| formula | symmetry | functional | formation energy [eV atom⁻¹] | observed |
|---|---|---|---|---|
| Ba2Cd | No. 139 | r2SCAN+rVV10 | -0.25 | - |
| MoPt2-type WPt2 | - | DFT-PBEsol | -0.38 | - |
| CuPtTe3 | R3m | DFT-PBE | -0.23 | - |
| TiTa6W | Pm-3 | r2SCAN+rVV10 | 0.02 | - |
| Sr2Hg | No. 139 | DFT-r2SCAN | -0.38 | - |
| Y2SiO4(CN2) | No. 2 | r2SCAN+rVV10 | -2.65 | - |
| Ca2YbTl2H2 | No. 139 | DFT-r2SCAN | -0.60 | - |
| PbHgF4 | P4/mmm | DFT-r2SCAN | -2.09 | - |
| Cs2ZnGeS4 | No. 5 | r2SCAN+rVV10 | -1.11 | - |
| KAsH2 | Cm | DFT-r2SCAN | -0.30 | - |
| Sr2CdSbP | No. 36 | r2SCAN+rVV10 | -1.06 | - |
| K3Sc2V3O12 | Ia-3d | DFT-PBEsol | -2.71 | - |
| chalcopyrite AgInS2 | I-42d | DFT-HSE06 | -0.56 | - |
| In2Si2O7 | C2/m | DFT-r2SCAN | -2.51 | - |
| cinnabar-type HgO | - | optB86b-vdW | -0.40 | formation enthalpy = -89.54 kJ/mol (red hexagonal) |
| Hf3Ru2RhSn3 | No. 189 | DFT-r2SCAN | -0.64 | - |
| Li2MnSn | No. 225 | DFT-r2SCAN | -0.20 | - |
| ZnInSbTe | No. 31 | r2SCAN+rVV10 | -0.34 | - |
| BeSiAsP | No. 25 | LAK | -0.33 | - |
| CsBi4F13 | No. 82 | DFT-r2SCAN | -2.67 | - |
| LiAlF4 | No. 20 | DFT-r2SCAN | -3.63 | - |
| Ca3PCl3 | Pm-3m | r2SCAN+rVV10 | -2.37 | - |
| Ca7TlIn2N2 | Cmmm | r2SCAN+rVV10 | -0.81 | - |
| Ag3HS2 | No. 166 | DFT-r2SCAN | -0.10 | - |
| SrRhSn | No. 62 | DFT-PBEsol | -0.60 | - |
| CuAlAsI | No. 160 | DFT-HSE06 | -0.41 | - |
| CaCu2Si | No. 194 | DFT-PBEsol | -0.34 | - |
| RbC2O2 | P4/mmm | r2SCAN+rVV10 | -1.09 | - |
| O2-LiCoO2 | - | r2SCAN+U | -1.68 | LiCoO2 (R-3m): formation enthalpy = -678.1 kJ/mol (powder, 298 K, high-temperature oxide melt drop solution calorimetry) |
| ZnCrF8 | No. 148 | r2SCAN+rVV10 | -2.14 | - |
| Nb2Cu2SiP | No. 99 | DFT-PBEsol | -0.56 | - |
| Mg7Bi | No. 164 | DFT-r2SCAN | 0.04 | - |